Computed values

Crystal, Symmetry, System, Functional, Remark, Result, experimental value
TaGeSi, "P4/nmm, tetragonal", -, PBE, -, calculated band gap 0.0 eV, "TaGeSi (phase not stated): band gap = 0 eV (metallic, no gap)"
Sr2ZnN2, I4/mmm, -, PBEsol, -, lowest optical phonon at the zone centre (negative if imaginary) 110.2 cm⁻¹; mean lattice thermal conductivity at 300 K 6.414 W/(m K); lattice thermal conductivity across the c axis at 300 K 5.816 W/(m K); lattice thermal conductivity along the c axis at 300 K 7.611 W/(m K); mean lattice thermal conductivity at 300 K with a single isotope of each element 6.565 W/(m K), -
CaF2-type PtGa2, -, -, r2SCAN, -, "elastic constant C44 30.48 GPa; Drude plasma energy (mean over directions) 8.468 eV; resistivity times mean free path, ρλ (mean over directions) 8.133 10⁻¹⁶ Ω m²; Poisson's ratio (Hill average) 0.417; longitudinal speed of sound in a polycrystal 3.930 km/s; transverse speed of sound in a polycrystal 1.480 km/s", -
SrGaSiH, "P3m1, trigonal", +1% biaxial strain in the (0001) plane, PBEsol, doubtful, mean distance to the nearest neighbour 2.107 Å, -
TlLi2Sb, "Fm-3m, cubic", -, PBEsol, -, calculated smallest direct gap 0.179 eV, -
GaAl2N3, "I4/mmm, tetragonal", "-2.25% biaxial strain in the (100) plane, other dimensions held", LDA, -, calculated band gap 2.9 eV, "GaAl2N3 (alloy, P63mc): band gap = 4.87 eV (film, optical transmittance and reflectance)"
NiCuAl, I4mm, -, BLYP, -, volume 13 Å³ per atom, -
antifluorite Na2Se, -, -, PET-OMAD-S (machine-learned potential), -, mean lattice thermal conductivity at 300 K 3.447 W/(m K); mean lattice thermal conductivity at 300 K with a single isotope of each element 3.478 W/(m K), -
diamond-cubic Ge, "Fd-3m, cubic", -, PBEsol, -, volume 23 Å³ per atom, "volume = 22.64 Å³/atom (298 K, diffraction)"
AlBN2, "R3m, rhombohedral", +3% biaxial strain in the (0001) plane, LDA, -, "hole mass (harmonic mean over directions) 0.801 m_e; energy relative to the unstrained cell 25.80 meV/atom; mean in-plane stress, positive in tension 16.49 GPa", -
rock-salt CaSe, "Fm-3m, cubic", -, PBE, -, calculated smallest direct gap 2.978 eV, smallest direct gap = 4.9 eV
zuktamrurite (FeP2), -, -, GW (G0W0@PBE), -, calculated band gap 0.5 eV, band gap = 0.4 eV (C18)
rock-salt SrTe, -, +1.2% biaxial strain in the (110) plane, PBE, doubtful, mean electron mass 0.36 electron masses, -
Rb2PtC2, "P-3m1, trigonal", +3% biaxial strain in the (0001) plane, PBEsol, -, "energy relative to the unstrained cell 7.107 meV/atom; mean in-plane stress, positive in tension 1.429 GPa", -
zinc-blende BP, F-43m, +1% uniaxial strain along [111], LDA, -, calculated smallest direct gap 3.249 eV, "BP (F-43m): smallest direct gap = 4.25 eV (film, photo- and electroreflectance)"
B1 MgSe, -, -, PBEsol, -, bulk modulus 65 GPa, "bulk modulus = 62.8 GPa (powder, energy-dispersive X-ray diffraction under pressure)"